Calculations on Ge1 Pb2 Si7 (space group Imm2) with HSE06 (remark: doubtful) yield a theoretical E_g of 0.25 eV.
Calculations on Pb4 S3 Se1 Te4 (space group P3m1) with HSEsol+SOC yield a theoretical E_g of 0.00 eV.
With r2SCAN, we obtain for Cu2 Ga2 Se5 Zn1 (space group Cm) a theoretical E_g of 0.23 eV.
With r2SCAN+rVV10, we obtain for Nb1 S1 Se3 W1 (space group P3m1) (-1.6% biaxial strain in the (0001) plane) a theoretical E_g of 0.00 eV.
Calculations on In1 N1 Y3 (space group Pm3̄m) (+1.5% biaxial strain in the (001) plane) with BEEF-vdW yield a theoretical E_g of 0.00 eV.
With HSE06, we obtain for Ge1 O4 Sn1 (space group I4̄m2) a theoretical E_g of 3.16 eV.
With HSE06+D3(BJ), we obtain for Re2S3Se (space group Pm) (remark: doubtful) a theoretical E_g of 0.49 eV.
Calculations on Ag1 Bi1 Mg1 (space group C2/m) with r2SCAN+SOC yield a theoretical E_g of 0.00 eV.
Calculations on C4 Ge1 Si3 (space group P4̄m2) with mBJ yield a theoretical E_g of 2.33 eV.
With PBEsol, we obtain for As2 Ga3 In1 Sb2 (space group R3m) a theoretical E_g of 0.00 eV.
With HSE06, we obtain for Bi1 Ca1 (space group P6₃/mmc) a theoretical E_g of 0.00 eV.
With optB88-vdW, we obtain for indium monoselenide (space group C2/m) a theoretical E_g of 0.43 eV. When InSe (phase not stated) is measured, the band gap is 1.3 eV (298 K, direct, bulk).
Calculations on Ag1 Ga4 In1 S4 Se4 (space group P4̄2m) (+1.5% shear strain between [110] and [001]) with SCAN0 yield a theoretical E_g of 2.15 eV.
Calculations on Al4 As2 In1 N3 (space group R3m) with HSE06 yield a theoretical E_g of 0.00 eV.
Calculations on InGaSSe (space group Cm) with PBE0-1/3 yield a theoretical E_g of 2.35 eV.
With optPBE-vdW, we obtain for ZnAlAsO (space group Pca21) a theoretical E_g of 0.52 eV.
With HISS+SOC, we obtain for Ag1 Cs1 O2 (space group C2/c) a theoretical E_g of 3.80 eV.
Calculations on B1 H1 S1 (space group P2₁/m) with DD-PBE0 yield a theoretical E_g of 5.23 eV.
With r2SCAN, we obtain for Bi2 F8 K1 Rb1 (space group C2/m) a theoretical E_g of 5.24 eV.
With PBEsol, we obtain for Ca1 In1 O1 Sr2 (space group P4/mmm) a theoretical E_g of 0.00 eV.
With HSE06, we obtain for Ge3 La1 Pt1 (space group I4mm) (+3% uniaxial strain along [001], other dimensions held) a theoretical E_g of 0.00 eV.
With vdW-DF2, we obtain for Ag5 Sc1 (space group P4/mmm) a theoretical E_g of 0.00 eV.
Calculations on Al1 As1 Ga1 N1 (space group R3m) (on the lattice of GaAlNP) with rVV10 yield a theoretical E_g of 0.00 eV.
Calculations on CdZn3S4 (space group Amm2) (+0.8% biaxial strain in the (001) plane) with B3LYP yield a theoretical E_g of 3.11 eV. Experiment gives Cd0.25Zn0.75S (alloy, P63mc) a band gap of 3.2 eV (film, optical absorption).
With HSE06, we obtain for Hg2 S2 Te3 Zn3 (space group R3m) (+1.5% shear strain between [1-100] and [11-20]) a theoretical E_g of 0.18 eV.
Calculations on Cd3 Sb2 (space group P3̄m1) (on the lattice of In3Sb2) with HSE06 yield a theoretical E_g of 0.00 eV.
Calculations on In5P2As3 (space group Cm) (at 6 GPa) with PBEsol yield a theoretical E_g of 0.38 eV. As measured, In5P2As3 (alloy, F-43m) has a band gap of 0.79 eV (film, 77 K, photoluminescence).
Calculations on boron nitride (space group P6̄m2) (-4.5% uniaxial strain along [1-100]) with HSE06 yield a theoretical E_g of 5.63 eV. Experiment gives unstrained BN (P-6m2) an optical gap of 6.04 eV (deep-UV cryogenic micro-photoluminescence of the exciton).
With LDA, we obtain for scheelite strontium tungstate a theoretical E_g of 4.26 eV.
With HSE06, we obtain for Ag1 Rb1 Se1 (space group P4/nmm) a theoretical E_g of 1.37 eV.
With QSGW, we obtain for zincblende beryllium sulfide a theoretical E_g of 4.86 eV. Experimentally, it has a band gap of 5.5 eV.
Calculations on SrLaAgSn (space group F-43m) with vdW-DF-cx yield a theoretical E_g of 0.00 eV.